First-principles data

We ran r2SCAN on ferric arsenate [I4_1md, #109] (remark: doubtful: the cell isn't fully relaxed) and found that its electronic DOS in a window of about ±0.4 eV centered on the Fermi energy is 0.211 states/eV per atom, its DOS spin polarization near EF is 13.76 % and its largest atomic spin magnetic moment is 3.939 μB. Experiment gives FeAsO4 (P21/c) an ordered moment of 4.01 μB (for Fe, 4.2 K, time-of-flight neutron powder diffraction).

When Ag4CuAu3Bi4 [I-42m, #121] (in the Ag4CuAu3Sb4 lattice) is calculated with PBEsol, the electronic DOS in a window of about ±0.4 eV centered on the Fermi energy is 0.300 states/eV per atom.

When VW [Pm-3m, #221] is calculated with PBEsol, the electronic DOS in a window of about ±0.4 eV centered on the Fermi energy is 0.857 states/eV per atom.

When Zr6Ta3IrRh2 [Cmmm, #65] is calculated with LDA, the electronic DOS in a window of about ±0.4 eV centered on the Fermi energy is 0.913 states/eV per atom.

We ran LDA on Y2ZrC2N [C2/m] and found that its electronic DOS in a window of about ±0.4 eV centered on the Fermi energy is 0.422 states/eV per atom.

We ran r2SCAN on ZrAuAl [P-6m2, #187] (remark: doubtful: the cell's symmetry or starting geometry may have kept it from a lower structure) and found that its electronic DOS in a window of about ±0.4 eV centered on the Fermi energy is 0.552 states/eV per atom.

We ran HSE06 on BaZnF5 [C2/c, #15] and found that its electronic DOS in a window of about ±0.4 eV centered on the Fermi energy is 0.378 states/eV per atom.

We ran HSE06 on La4Ga2Pb3Ge3 [C2, #5] and found that its electronic DOS in a window of about ±0.4 eV centered on the Fermi energy is 0.387 states/eV per atom.

We ran HSEsol on W2Nb2GeSi7 [P4mm, #99] and found that its electronic DOS in a window of about ±0.4 eV centered on the Fermi energy is 0.197 states/eV per atom.

When Fe4AlGe3 [Im-3m, #229] is calculated with PBEsol+SOC, the electronic DOS in a window of about ±0.4 eV centered on the Fermi energy is 0.646 states/eV per atom and the alloy formation enthalpy from the Pm-3m parent compounds FeAl and FeGe is -41.71 meV atom⁻¹.

When NbIn3 [Fmmm, #69] is calculated with WC, the electronic DOS in a window of about ±0.4 eV centered on the Fermi energy is 0.318 states/eV per atom.

We ran PBEsol on CuAl5 [C2/m, #12] and found that its electronic DOS in a window of about ±0.4 eV centered on the Fermi energy is 0.391 states/eV per atom and its max. Γ phonon freq. (computed cell) is 332.3 cm⁻¹.

When scandium trialuminide [R-3m, #166] (in the YAl3 lattice) is calculated with LDA, the electronic DOS in a window of about ±0.4 eV centered on the Fermi energy is 0.413 states/eV per atom.

We ran PBEsol on Hf2PbAs3 [P-4m2] and found that its electronic DOS in a window of about ±0.4 eV centered on the Fermi energy is 0.399 states/eV per atom and its max. Γ phonon freq. (computed cell) is 228.8 cm⁻¹.

We ran LDA on Ti5Si [Cmmm, #65] and found that its electronic DOS in a window of about ±0.4 eV centered on the Fermi energy is 1.345 states/eV per atom.

We ran PBEsol on AgAu3Al [Cm] and found that its electronic DOS in a window of about ±0.4 eV centered on the Fermi energy is 0.278 states/eV per atom and its max. Γ phonon freq. (computed cell) is 217.0 cm⁻¹.

We ran PBEsol on WRhO4 [Cmmm] and found that its electronic DOS in a window of about ±0.4 eV centered on the Fermi energy is 0.270 states/eV per atom, its polycrystalline shear modulus in the Voigt-Reuss-Hill approximation is 101.5 GPa, its VRH-averaged elastic modulus E is 269.8 GPa, its max. Γ phonon freq. (computed cell) is 756.5 cm⁻¹, its νH is 0.329 and its longitudinal sound velocity vl (polycrystalline) is 6.647 km s⁻¹.

When Cd3In2GaBi3S3 [Cm, #8] is calculated with r2SCAN, the electronic DOS in a window of about ±0.4 eV centered on the Fermi energy is 0.066 states/eV per atom.

When Ti7NbC4 [R3m, #160] is calculated with LDA, the electronic DOS in a window of about ±0.4 eV centered on the Fermi energy is 0.573 states/eV per atom.

When PtCu3 [Pm-3m] is calculated with PBEsol+SOC, the electronic DOS in a window of about ±0.4 eV centered on the Fermi energy is 0.499 states/eV per atom.

We ran PBEsol on PtPdCoNi [Imma, #74] and found that its electronic DOS in a window of about ±0.4 eV centered on the Fermi energy is 1.351 states/eV per atom, its DOS spin polarization near EF is -60.79 %, its polycrystalline shear modulus in the Voigt-Reuss-Hill approximation is 101.5 GPa, its VRH-averaged elastic modulus E is 265.6 GPa, its max. Γ phonon freq. (computed cell) is 268.7 cm⁻¹ and its largest atomic spin magnetic moment is 1.930 μB.

When Pt5S3Se5Te2 [P3m1, #156] (external pressure of 8 GPa) is calculated with r2SCAN+D3(BJ), the electronic DOS in a window of about ±0.4 eV centered on the Fermi energy is 0.260 states/eV per atom.

We ran WC on MnAu3S4 [I-42m] and found that its electronic DOS in a window of about ±0.4 eV centered on the Fermi energy is 0.500 states/eV per atom, its DOS spin polarization near EF is 42.90 % and its largest atomic spin magnetic moment is 2.217 μB.

We ran optB88-vdW on Hf8CoRhZn2 [I4/mmm, #139] and found that its electronic DOS in a window of about ±0.4 eV centered on the Fermi energy is 0.693 states/eV per atom, its DOS spin polarization near EF is -4.56 % and its largest atomic spin magnetic moment is 0.596 μB.